Calculated properties

According to PBE, CGe5Si4Ta2 (P3m1) has a formation energy of 0.4 eV per atom.
According to PBEsol, ordered In0.2Ga0.8N (R3m) ((0001) plane strained biaxially by -1.5%) has an electron effective mass of 0.11 electron masses.
According to PBE, Li3PS2Se2 (Fmm2) (ε_[001] = -4.5%, uniaxial) has an electron effective mass of 0.60 electron masses.
At the r2SCAN level, CdO2Sn (P4mm) (constrained to the MgSnO2 lattice) shows a calculated smallest direct gap of 1.248 eV.
At the r2SCAN level, MgSn3O4 (I4mm) shows a calculated band gap of 1.7 eV.
At the PBE level, CaCl2-type Br2Ca (Pnnm) (uniaxial [010] strain of +1%, laterally clamped) shows a hole mass (harmonic mean over directions) of 0.863 m_e, an energy relative to the unstrained cell of 0.320 meV/atom and a uniaxial stress, positive in tension of 0.295 GPa.
At the HSE06 level, LaNaO6Ti2 (Fm-3m) shows a calculated smallest direct gap of 3.218 eV.
At the PET-OMat-S (machine-learned potential) level, In3AlSe4 (I-42m) (remark: without LO-TO splitting) shows a highest zone-center phonon of 340 cm⁻¹.
According to PET-OMAD-S (machine-learned potential), fluorite-type Al2Pt has a volume of 17 Å³ per atom. Experimentally, it has a volume of 17.20 Å³/atom (diffraction).
According to PET-OMAD-S (machine-learned potential), Li4Na2HgPb (P4/mmm) (remark: without LO-TO splitting) has a highest zone-center phonon of 301 cm⁻¹.
At the WC level, ordered Rb0.4K0.6Cl (C2/m) ((010) plane strained biaxially by -1.2%) shows a hole mass (harmonic mean over directions) of 1.259 m_e, an energy relative to the unstrained cell of 1.146 meV/atom and a mean in-plane stress, positive in tension of -0.593 GPa.
At the SevenNet-l3i5 (machine-learned potential) level, CoMnNi3Pt3 (P-4m2) shows an elastic constant C44 of 118.2 GPa.